According to DFT-PBE, Co₂Ta₃Si₂B [Cmcm, No. 63] has a magnetic moment of 0.0 Bohr magnetons per atom.

At the r2SCAN+U+rVV10 level, potassium tetrachloroferrate(III) [P1, No. 1] shows a magnetic moment of 0.0 Bohr magnetons per atom.

According to DFT-r2SCAN, ScCrC2 [Pmmn] has a magnetic moment of 0.3 Bohr magnetons per atom.

At the DFT-r2SCAN level, ZnMg₈Ce [C2/m, No. 12] (remark: the magnetic order is undecided) shows a magnetic moment of 0.1 Bohr magnetons per atom.

According to DFT-r2SCAN, vanadium pentoxide [P4/nmm, No. 129] has a magnetic moment of 0.0 Bohr magnetons per atom.

At the DFT-r2SCAN level, tetragonal perovskite rubidium cadmium chloride shows a magnetic moment of 0.0 Bohr magnetons per atom.

According to DFT-PBE, PdMg₃ [Cmcm, No. 63] has a magnetic moment of 0.0 Bohr magnetons per atom.

According to r2SCAN+D3, Lu3Al5C6 [P3m1] has a magnetic moment of 0.0 Bohr magnetons per atom.

At the r2SCAN+D4 level, CuAuBr4 [P31m] shows a magnetic moment of 0.0 Bohr magnetons per atom.

At the DFT-PBE level, AgCu3V4O12 [Im-3] shows a magnetic moment of 0.0 Bohr magnetons per atom.

At the DFT-r2SCAN level, EuAl2Ge2 [P-3m1] shows a magnetic moment of 1.4 Bohr magnetons per atom. In the lab, EuAl2Ge2 (P-3m1) shows a saturation moment per atom of 1.4 μB (trigonal CaAl2Si2-type, single crystal, 2 K, isothermal magnetization).

According to r2SCAN+rVV10, calcium bismuthide [R-3c, No. 167] has a magnetic moment of 0.0 Bohr magnetons per atom.